DFT results

We ran DFT-PBEsol on CoCuIn$_3$ (space group P3m1) and found that its basal-plane ρλ is 13.83 10⁻¹⁶ Ω m², its ρ$_0$ × λ (∥ c) is 24.33 10⁻¹⁶ Ω m², its Poisson's ratio (Hill) is 0.296, its polycrystalline longitudinal sound velocity is 4.375 km s⁻¹, its transverse wave speed c$_T$ in a polycrystalline solid is 2.357 km s⁻¹ and its Debye temperature from elastic constants is 300.1 K.
We ran r2SCAN+SOC on Y4Ir2AgAuC2 (space group I4/mmm) and found that its V/N is 19.3 Å³ per atom.
When MgAgSb (I-4c2) is measured, the Young's modulus is 55 GPa (polycrystal, nanostructure, indentation). We ran DFT-PBEsol on gamma-MgAgSb and found that its electronic density of states near the Fermi level (within about 0.4 eV) is 0.161 states/eV per atom, its arithmetic mean of the Voigt and Reuss shear moduli is 19.60 GPa, its Young's modulus (Voigt–Reuss–Hill average) is 53.60 GPa, its elastic stiffness coefficient c$_{11}$ is 79.44 GPa, its elastic stiffness coefficient c$_{12}$ is 61.51 GPa and its elastic stiffness coefficient c$_{44}$ is 32.84 GPa.
We ran DFT (r2SCAN) on La$_3$RhZn$_2$ (space group P4/mmm) and found that its calculated band gap is 0.00 eV.
When Ba$_2$CaC$_3$N$_6$ (space group C2/m) is calculated with DFT-PBEsol, the electron effective mass m* is 0.58 m_0.
In experiments on unstrained PdCoO2 (delafossite, R-3m), the highest zone-centre phonon is 730 cm⁻¹ (single crystal). We ran DFT (r2SCAN) on PdCoO$_2$ delafossite (+0.5% uniaxial strain along [0001]) (remark: without LO-TO splitting) and found that its top zone-centre optical mode is 706 1/cm.
When W$_3$Si$_4$ (space group I4/mmm) is calculated with rVV10, the electronic density of states near the Fermi level (within about 0.2 eV) is 0.176 states/eV per atom.
We ran DFT-PBEsol on V$_2$Al$_3$Zn$_3$ (space group C222) and found that its mean separation ⟨d⟩ between zinc and its 12 closest neighbors is 2.717 Å.